Q: What does r2SCAN give for Ag2NaSn [Fm-3m]?
A: The magnetic moment is 0.00 μB per atom.

Task: estimate the r2SCAN result for Hg3Sr [P63/mmc].
Answer: D_calc 10.51 g/cc, atomisation energy per atom 1.26 eV per atom and total DOS at the Fermi energy 0.52 per eV per atom

Q: What does PBEsol give for BaMg2Ir2 [P4/mmm]?
A: The magnetic moment is 0.00 μB per atom.

Task: estimate the r2SCAN+rVV10 result for BiLi2Pb [Fm-3m].
Answer: D_calc 7.90 g/cc, decomposition energy (negative if stable) 53 meV atom⁻¹, atomisation energy per atom 2.59 eV per atom and total DOS at the Fermi energy 0.36 per eV per atom

Task: estimate the r2SCAN+rVV10 result for BeF4LiRb [P63].
Answer: static k value 4.3

Q: What does r2SCAN+rVV10 give for HfK2Lu2O6 [C2/m] (gap: HSE06, wavelength: 589, thickness: 500)?
A: The calculated Kane energy E_P of the lowest direct interband transition is 2.87 eV.

Task: estimate the r2SCAN result for diaspore (AlO(OH)) [Pnma].
Answer: enthalpy of formation -2.50 eV per atom
Measurements on it find a formation enthalpy of -1000 kJ/mol, or -2.59 eV/atom (evaluated fit to measured solubilities and phase equilibria).

Q: What does r2SCAN give for Pb3SiY4 [Amm2]?
A: The volume per atom is 27.3 Å³/atom.

Q: What does r2SCAN+rVV10 give for CsInSe2 [I-42d]?
A: The calculated band gap is 1.82 eV.
Measurements on CsInSe2 (phase not stated) find a band gap of 2.81 eV.

Task: estimate the r2SCAN+rVV10 result for BF7Hg3O [P3].
Answer: D_calc 5.62 g/cc, decomposition energy (negative if stable) 47 meV atom⁻¹ and atomisation energy per atom 3.36 eV per atom

Q: What does r2SCAN+rVV10 give for Cd3GeK2P4 [Cm]?
A: The maximum phonon frequency ω_max at the Gamma point (no NAC) is 330 cm-1, the wavenumber of the softest optical phonon is 46 cm-1 and the frequency of K vibrating in phase with its periodic images is 118 cm-1.

Q: What does r2SCAN+rVV10 give for Ba4PtSe3 [R-3m] (remark: without LO-TO splitting)?
A: The ω_max(Γ) is 167 cm-1.

Task: estimate the r2SCAN result for Al16Cu9 [Fm-3m].
Answer: volume per atom 15.2 Å³/atom

Q: What does r2SCAN give for BLiO3Zn [C2/c]?
A: The effective mass of electrons is 0.52 m0.

Task: estimate the r2SCAN+rVV10 result for ordered GaPSe0.75S3.25 [P1].
Answer: largest principal effective mass of holes 1.49 m0, separation ΔE between the top valence band and the next lower band at the hole band edge 0.15 eV, minimum energy separation to the next conduction band for states near the CBM 0.32 eV, smallest separation ΔE_min to the next band for near-edge hole states 0.08 eV, absolute CBM offset between spin channels 0.00 eV and absolute VBM offset between spin channels 0.00 eV

Task: estimate the r2SCAN+rVV10 result for Cl12IrSc7 [R-3].
Answer: D_calc 3.34 g/cc, decomposition energy (negative if stable) 11 meV atom⁻¹ and atomisation energy per atom 4.81 eV per atom